First-principles data

crystal & space group & system & functional & remark & result & experiment \\
\hline
UNiSn5 & P4/mmm, tetragonal & - & r2SCAN & - & net magnetic moment 0.37 μB per atom & - \\
carbon dioxide & Pbcn, orthorhombic & 4 GPa & rVV10 & - & lowest optical phonon at the zone centre (negative if imaginary) -39.99 cm⁻¹ & - \\
trisilver arsenate & R3c, rhombohedral & -1% uniaxial strain parallel to [11-20] & HSE06 & - & calculated band gap 1.29 eV & Ag3AsO4 (P-43n): optical gap = 1.55 eV (from a Tauc plot for direct transitions, at an unstated temperature, by diffuse reflectance, on a powder) \\
K2SnHfSe4 & P2/m & P2/m order with 46% unlike pairs & r2SCAN & - & lattice constant a 7.375 Å; lattice constant b 4.076 Å; lattice constant c 7.822 Å; density 5.094 g/cm³; mean distance to the nearest neighbour 2.876 Å & - \\
YLiO2 & P63/mmc, hexagonal & - & LDA & without LO-TO splitting & highest zone-center phonon frequency 912 cm⁻¹ & - \\
C10H10O2S2 & C2/c, monoclinic & biaxially strained by -1.5% in the (010) plane & HSE06+D3 & doubtful & hole mass (harmonic mean over directions) 4.110 m_e & - \\
In5Al3P4Sb4 & R3m, rhombohedral & biaxially strained by +1.6% in the (0001) plane & PET-OMat-S+D3(BJ) (machine-learned potential) & - & volume 28.5 Å³ per atom & - \\
Zr3Sn & Cmcm, orthorhombic & - & PBEsol & - & formation energy -0.43 eV per atom & - \\
SrRhHgGa2 & P4/mmm, tetragonal & keeping the SrCoHgGa2 lattice & rSCAN & - & density of states within about 0.2 eV of the Fermi level 0.482 states/eV per atom & - \\
α-Zn3P2 & P42/nmc & at 15 GPa & HSE06 & - & calculated band gap 1.09 eV & Zn3P2 (P42/nmc) at ambient pressure: band gap = 1.5 eV \\
ZnAuAg3 & Cm, monoclinic & 56% unlike-species pairs, Cm ordering & PET-MAD-S 1.6 (machine-learned potential) & - & volume 16.8 Å³ per atom & - \\
Pt3In & I4/mmm, tetragonal & uniaxial ε_[110] = +2.4%, ε_⊥ = 0 & PBEsol & - & calculated band gap 0.00 eV & unstrained Pt3In (Cu3Au type, Pm-3m): band gap = 0 eV (a metal, no gap) \\
gadolinium dicarbide & C2/c, monoclinic & - & HSE06 & - & net magnetic moment 2.34 μB per atom & - \\
Pd4Cu3Sn2 & C2/m, monoclinic & biaxially strained by +2% in the (100) plane & HSE06 & - & volume 15.5 Å³ per atom & - \\
SrPd3Ge & Imma, orthorhombic & - & HSE06 & - & density of states within about 0.2 eV of the Fermi level 0.348 states/eV per atom & - \\
Mn2Ta2CSi2 & I4/mmm, tetragonal & - & r2SCAN & - & density of states within about 0.2 eV of the Fermi level 0.453 states/eV per atom; spin polarisation near the Fermi level -13.09 %; largest spin moment on one atom 1.313 μB & - \\
FeCo5Al4 & P4/mmm & at 10 GPa & r2SCAN & - & volume 10.8 Å³ per atom & - \\
YMnNiGe2 & I-4m2, tetragonal & - & PBEsol & - & calculated band gap 0.00 eV & - \\
Zn2PbTe4 & I-42m, tetragonal & - & r2SCAN & - & volume 32.6 Å³ per atom & - \\
C10H12Br2CuN4O2 & P-1, triclinic & - & PET-OMat-S+D3(BJ) (machine-learned potential) & without LO-TO splitting & highest zone-center phonon frequency 3149 cm⁻¹ & - \\
YRhC & P42/mmc, tetragonal & keeping the YCoC lattice & r2SCAN & - & density of states within about 0.2 eV of the Fermi level 0.441 states/eV per atom; shear modulus (Hill average) 66.47 GPa; Young's modulus (Hill average) 179.6 GPa; elastic constant C11 594.3 GPa; elastic constant C12 106.0 GPa; elastic constant C13 133.2 GPa & - \\
MgSc2Ir & P4/mmm, tetragonal & biaxially strained by +0.5% in the (110) plane & MS2 & - & density of states within about 0.2 eV of the Fermi level 0.562 states/eV per atom; mean Fermi velocity 4.185 10⁵ m/s & - \\
SrPdSb2O6 & R3 & - & MACE-MPA-0 (machine-learned potential) & - & volume 16.1 Å³ per atom & - \\
YGe3 & Cmcm, orthorhombic & 2 GPa & HSE06 & - & bulk modulus 89 GPa & - \\